First-principles data

* SrPbSn2O6 in I-42m: DFT (PBE) ΔH$_{f}$ -1.8 eV atom⁻¹
* Ga$_{4}$TeSe$_{2}$S in P3m1: PBE+D3(BJ) ΔH$_{f}$ -0.5 eV atom⁻¹
* CdZnAsCl in P3m1: DFT (LDA) ΔH$_{f}$ -0.4 eV atom⁻¹
* ordered Bi$_{2}$S$_{1.5}$Te$_{1.5}$ in R3m: r²SCAN+rVV10 ΔH$_{f}$ -0.4 eV atom⁻¹
* CoNiGe$_{2}$ in Pmc2$_{1}$: PET-OMat-S (machine-learned potential) ΔH$_{f}$ -0.3 eV atom⁻¹
* Pb$_{3}$Sn$_{2}$Se$_{2}$Te$_{3}$ in I4mm: PET-MAD-S 1.6 (machine-learned potential) ΔH$_{f}$ -0.5 eV atom⁻¹
* HfPtS$_{4}$ in P2/m: PET-OMat-S (machine-learned potential) (remark: doubtful: it includes the strain energy of another functional's geometry) ΔH$_{f}$ -0.9 eV atom⁻¹
* Lu2NiSiS6 in P4/mmm: DFT (r2SCAN) ΔH$_{f}$ -0.8 eV atom⁻¹
* δ-TiCu in P4/mmm: MACE-MPA-0 (machine-learned potential) ΔH$_{f}$ -0.1 eV atom⁻¹ [measured: TiCu (P4/nmm): formation enthalpy -22.2 kJ/mol (powder, calorimetry)]
* Ba$_{4}$VRe$_{2}$O$_{12}$ in R$\bar{3}$m: PBE+U ΔH$_{f}$ -2.8 eV atom⁻¹
* IrPtCu$_{6}$ in P$\bar{6}$m2: LAK (remark: doubtful: it includes the strain energy of another functional's geometry) ΔH$_{f}$ 0.0 eV atom⁻¹
* In$_{3}$Al$_{3}$As$_{3}$Bi$_{2}$Sb in Cm: DFT (PBE) ΔH$_{f}$ -0.1 eV atom⁻¹